Computed values

Formula & Space group & System & Functional & Remark & Result & experiment \\
\hline
orthorhombic Sc$_2$WBiO$_8$ & Cmmm, #65 & neutral Sc vacancy, 24-atom supercell & hybrid DFT (HSE06) & - & near-Fermi-level density of states (DOS, window half-width ≈ 0.4 eV) 0.316 states/eV per atom & - \\
monoclinic AgZnGaTe$_3$(010) & Cm, #8 & film 6.5 angstroms in thickness & mTASK & - & ionization potential (IP) 5.2 eV & - \\
Ru2B3 & P63/mmc & Ga substituting for B (3-fold site), 4.17% Ga & hybrid DFT (HSE06) & - & near-Fermi-level density of states (DOS, window half-width ≈ 0.4 eV) 0.157 states/eV per atom & - \\
orthorhombic BaPdZn$_2$ & Cmcm, #63 & Pt substituting for Pd, 1 of 8 replaced & DFT (r2SCAN) & - & near-Fermi-level density of states (DOS, window half-width ≈ 0.4 eV) 0.462 states/eV per atom & - \\
cubic Sc$_6$Sn$_2$N & Fm-3m, #225 & neutral native Sc interstitial, 36-atom supercell & DFT (r2SCAN) & doubtful: the result may have an error that comes from the set-up or the analysis & largest displacement magnitude among host-lattice atoms 1.722 angstrom & - \\
cubic MgTiIrRh & F-43m, #216 & Fe substituting for Rh, 1 of 8 replaced & HISS & doubtful & near-Fermi-level density of states (DOS, window half-width ≈ 0.4 eV) 0.211 states/eV per atom & - \\
orthorhombic NiPS & Pca2$_1$, #29 & - & r2SCAN+rVV10 & - & atomic volume 14 Å³ per atom & NiPS (P213): volume 14.16 Å³/atom (diffraction) \\
tetragonal K$_3$PtH$_5$ & P4/mbm, #127 & Li substituting for Pt, 1 of 4 replaced & DFT (r2SCAN) & - & substitution energy 3.5 eV & - \\